Simulation summary

At the DFT (PBEsol) level, an atomically thin sheet of Ge2S4Se3Sn2Te (in-plane ε_xx = ε_yy = -0.8%) shows a mean distance to the nearest neighbour of 2.522 Å, a height between the outermost atoms of 3.347 Å and a longest distance from Ge to its first shell of neighbours of 2.731 Å.
At the SevenNet-l3i5 (machine-learned potential) level, tetragonal AsBaO2Ta in P4/mmm shows a volume of 17.9 Å³/atom.
According to MEAM (force field), Ti in Fm-3m has a bulk modulus of 109 GPa. In experiments on Ti (α, P63/mmc), the bulk modulus is 108.4 GPa.
According to DFT (PBEsol), tetragonal intermetallic Hf2RuNi in P4/mmm (biaxially strained by +2% in the (001) plane) has a strain normal to the (001) plane of -2.101 %.
According to CHGNet 0.3.0 (machine-learned potential), Sr2Mn2O5 in P4/mmm (started as Cmmm) (remark: not the ground state) has an energy relative to the Pbam structure of 50.26 meV/atom.
At the DFT (LDA) level, lautite (AsCuS) in Pnma (biaxially strained by +0.5% in the (010) plane) shows a density of states within about 0.4 eV of the Fermi level of 0.101 states/eV per atom, an energy relative to the unstrained cell of 0.366 meV/atom and a mean in-plane stress, positive in tension of 0.744 GPa.
At the DFT (LDA) level, orthorhombic boron nitride in Fmm2 (1 GPa) (remark: without LO-TO splitting) shows a top optical phonon of 1400 cm-1. In the lab, BN (hexagonal, AA' stacking, P63/mmc) at ambient pressure shows a highest zone-centre phonon of 1366 cm⁻¹ (Raman spectroscopy).
According to DFT (r2SCAN), monoclinic Ag2In2S3Se in C2 has a mean distance from the Ag site to its 4 nearest neighbours of 2.588 Å.
According to rev-vdW-DF2, orthorhombic ordered Ta0.5Nb0.5N in Imm2 has a density of states within about 0.4 eV of the Fermi level of 0.091 states/eV per atom.
At the SevenNet-l3i5 (machine-learned potential) level, CdZrF6 in R-3m shows a volume of 10.1 Å³/atom.
According to DFT (PBE), cubic titanium bismuth oxide TiBiO3 in Pm-3m has a density of states within about 0.2 eV of the Fermi level of 0.490 states/eV per atom, a spin polarisation near the Fermi level of 5.60 %, a largest spin moment on one atom of 0.135 μB, a shear modulus (Hill average) of 43.86 GPa, a Young's modulus (Hill average) of 121.5 GPa and an elastic constant C11 of 272.1 GPa.
According to DFT (PBE), tetragonal barium strontium lead oxide Ba2SrPbO in P4/mmm (+3.6% biaxial strain parallel to (001), zero out-of-plane strain) has a mean distance to the nearest neighbour of 2.975 Å, a shortest distance from Pb to its first shell of neighbours of 3.887 Å and a longest distance from Pb to its first shell of neighbours of 4.033 Å.